{"formula": "ordered Hf₀.₇₅Ti₀.₂₅O₂", "sg": "No. 12", "case": "under biaxial strain of -1.6% in the (001) plane", "xc": "r2SCAN+D3(BJ)", "computed energy gap [eV]": 3.1}
{"formula": "BaZn₂PtAu", "sg": "No. 107", "xc": "HSE06 hybrid DFT", "computed energy gap [eV]": 0.0}
{"formula": "MgScNO", "sg": "No. 123", "xc": "WC", "computed energy gap [eV]": 0.8}
{"formula": "ordered YSc₀.₅Ga₀.₅N₂", "sg": "No. 160", "xc": "LAK", "computed energy gap [eV]": 1.2}
{"formula": "ordered GaP₀.₆As₀.₄", "sg": "No. 119", "xc": "HSE06 hybrid DFT", "computed energy gap [eV]": 2.1, "experimental value": "GaP0.6As0.4 (alloy, F-43m): band gap = 2.1 eV (300 K)"}
{"formula": "GaAl₃NAs₃", "sg": "No. 156", "xc": "B3PW91", "computed energy gap [eV]": 0.6}
{"formula": "RuCu₈", "sg": "No. 139", "case": "P = 12 GPa", "xc": "HISS", "computed energy gap [eV]": 0.0}
{"formula": "TiTa₃", "sg": "No. 63", "xc": "LAK", "computed energy gap [eV]": 0.0}
{"formula": "V₂In", "sg": "No. 139", "case": "+1.5% uniaxial strain parallel to [001]", "xc": "optB88-vdW", "computed energy gap [eV]": 0.0}
{"formula": "Al5P4Sb", "sg": "R3m", "xc": "HSEsol", "computed energy gap [eV]": 0.5}
{"formula": "Y₃B₂", "sg": "No. 166", "xc": "HSEsol", "computed energy gap [eV]": 0.0}
{"formula": "NbMo₂Se₂Te₄", "sg": "No. 156", "case": "under biaxial strain of -1.5% in the (0001) plane", "xc": "optB88-vdW", "computed energy gap [eV]": 0.0}
{"formula": "Au2CaSnSe2Te2", "sg": "C2", "xc": "HSE06 hybrid DFT", "remark": "doubtful: the cells may differ in a second way, such as a distortion that only some of them made, so their differences needn't come from the stated change", "computed energy gap [eV]": 2.0}
{"formula": "ZnSnO₃", "sg": "No. 155", "xc": "HISS", "computed energy gap [eV]": 4.1, "experimental value": "ZnSnO3 (phase not stated): band gap = 3.5 eV (1e+20 carriers per cm³)"}
{"formula": "MgWRu₂", "sg": "No. 123", "xc": "r2SCAN meta-GGA", "computed energy gap [eV]": 0.0}
{"formula": "Ba₄SeSH₄", "sg": "No. 65", "xc": "B1WC", "computed energy gap [eV]": 3.2}
{"formula": "chalcopyrite ZnSiP₂", "case": "uniaxial strain ∥ [110]: -3%, transverse dimensions constant", "xc": "HSE06 hybrid DFT", "computed energy gap [eV]": 1.9, "experimental value": "ZnSiP2 (chalcopyrite, I-42d): band gap = 2.1 eV (earlier experiments on single crystals)"}
{"formula": "La₄Au₃Li", "sg": "No. 123", "xc": "vdW-DF3-opt1", "computed energy gap [eV]": 0.0}
{"formula": "HgGaAsS", "sg": "R3m", "xc": "HISS", "computed energy gap [eV]": 1.3}
{"formula": "Rb₄TlF₅", "sg": "No. 79", "xc": "HISS", "computed energy gap [eV]": 6.2}
{"formula": "TiNbRu₃Ga", "sg": "No. 38", "case": "+1.5% uniaxial strain parallel to [001]", "xc": "vdW-DF2", "computed energy gap [eV]": 0.0}
{"formula": "Cu₂CdGeSe₃Te", "sg": "No. 8", "case": "-0.5% uniaxial strain parallel to [010]", "xc": "DFT-LDA", "computed energy gap [eV]": 0.0}
{"formula": "tetragonal PbTiO3", "sg": "P4mm", "case": "+2.4% shear strain between [100] and [001]", "xc": "PBE0-1/3", "computed energy gap [eV]": 4.4}
{"formula": "SbTe2", "sg": "C2/m", "case": "on the lattice of AsTe2", "xc": "LAK", "computed energy gap [eV]": 0.0}
{"formula": "SnSi₂", "sg": "No. 119", "case": "under biaxial strain of +1% in the (001) plane", "xc": "evGW0@r2SCAN", "computed energy gap [eV]": 0.7}
{"formula": "Rh₂Ni₄In₂BC", "sg": "No. 139", "xc": "SOGGA11", "computed energy gap [eV]": 0.0}
{"formula": "Ga3P2As", "sg": "P3m1", "case": "on the lattice of Al3P2As", "xc": "PBEsol+SOC", "computed energy gap [eV]": 1.0}
{"formula": "ordered Y₂Se₂.₅S₀.₅", "sg": "No. 2", "xc": "HSE06 hybrid DFT", "computed energy gap [eV]": 2.1}
{"formula": "TiZrSnS6", "sg": "Cm", "xc": "RS-DDH", "computed energy gap [eV]": 1.2}
{"formula": "Sr4N2HI", "sg": "R-3m", "case": "on the lattice of Ba4N2HI", "xc": "HLE16", "computed energy gap [eV]": 2.5}
{"formula": "MgNi₂Al", "sg": "No. 123", "case": "+1.5% uniaxial strain parallel to [110]", "xc": "mBEEF", "computed energy gap [eV]": 0.0}
{"formula": "BaPt2As", "sg": "I-42d", "case": "at 1.5 GPa", "xc": "HSE06 hybrid DFT", "computed energy gap [eV]": 0.0}